First-principles data

MS1 run on LiC [Immm, no. 71] finished: mean atomic volume = 11.5 Å^3/atom [lab value: volume 11.99 Å³/atom (diffraction)]
OFR2 run on AlTe [Fm3̄m, no. 225] finished: mean atomic volume = 24.3 Å^3/atom
r2SCAN meta-GGA run on V₂ScMgN [P4/mmm, no. 123] finished: mean atomic volume = 14.2 Å^3/atom
PBEsol+D3(BJ) run on ordered GaAs₀.₅P₀.₅ [P4̄m2, no. 115], 4 + 4 superlattice finished: mean atomic volume = 21.2 Å^3/atom
r2SCAN meta-GGA run on Y4AgAl3 [Pmmm] finished: mean atomic volume = 23.7 Å^3/atom
PET-MAD-S 1.6 (machine-learned potential) run on AlZnCuBa [R3m, no. 160] finished: mean atomic volume = 24.3 Å^3/atom
GGA-PBEsol run on CuAgSb [F4̄3m, no. 216], -1.5% biaxial strain in the (001) plane finished: mean atomic volume = 18.8 Å^3/atom
GGA-PBEsol run on AlAgZr [I4mm, no. 107] finished: mean atomic volume = 17.8 Å^3/atom
MACE-MPA-0 (machine-learned potential) run on Al₃InSbAs₃ [Pm, no. 6] finished: mean atomic volume = 26.3 Å^3/atom
GGA-PBEsol run on Al₆CuIrTi [P4mm, no. 99] finished: mean atomic volume = 17.2 Å^3/atom
GGA-PBEsol run on ordered Ta₀.₅Nb₀.₅Co₃ [Fm3̄m, no. 225], +3% biaxial strain in the (110) plane finished: mean atomic volume = 12.0 Å^3/atom
r2SCAN+D3(BJ) run on Pt₂NbS₂Se₄ [P3m1, no. 156] finished: mean atomic volume = 21.2 Å^3/atom
PBEsol+D3(BJ) run on cubic CsO4Cl [F-43m] finished: mean atomic volume = 19.1 Å^3/atom [lab value: volume 21.01 Å³/atom (diffraction)]
GGA-PBEsol run on Al₂BaTe₄ [P4/nbm, no. 125] finished: mean atomic volume = 34.0 Å^3/atom [lab value: volume 34.77 Å³/atom (diffraction)]
SevenNet-l3i5 (machine-learned potential) run on ZnHgCd₂Se₃S [Pmm2, no. 25] finished: mean atomic volume = 27.5 Å^3/atom
DFT-LDA run on ordered Cd₀.₂₅Hg₀.₇₅O [Pm, no. 6] finished: mean atomic volume = 14.8 Å^3/atom
HSE06 hybrid DFT run on ordered YTe₁.₂₅Se₀.₇₅ [Fmm2, no. 42] finished: mean atomic volume = 26.5 Å^3/atom
GGA-PBEsol run on orthorhombic SnCd₂O₄, +2.4% biaxial strain in the (100) plane finished: mean atomic volume = 13.0 Å^3/atom [lab value: unstrained SnCd2O4 (Pbam): volume 12.51 Å³/atom (diffraction)]
HSE06 hybrid DFT run on TiNi5Al4 [P4/mmm] finished: mean atomic volume = 12.1 Å^3/atom
r2SCAN meta-GGA run on VW₂HfC₄ [P4/mmm, no. 123] finished: mean atomic volume = 10.5 Å^3/atom
GGA-PBEsol run on PbCs₂I₂At₂ [I4/mmm, no. 139], at 1.5 GPa finished: mean atomic volume = 48.5 Å^3/atom
r2SCAN+SOC run on In₃Ru₆Ta₂Zr [Cmmm, no. 65] finished: mean atomic volume = 16.3 Å^3/atom
MS2 run on ScRhS [F-43m] finished: mean atomic volume = 17.3 Å^3/atom
optB88-vdW run on Mg2YFe2 [I4/mmm] finished: mean atomic volume = 18.9 Å^3/atom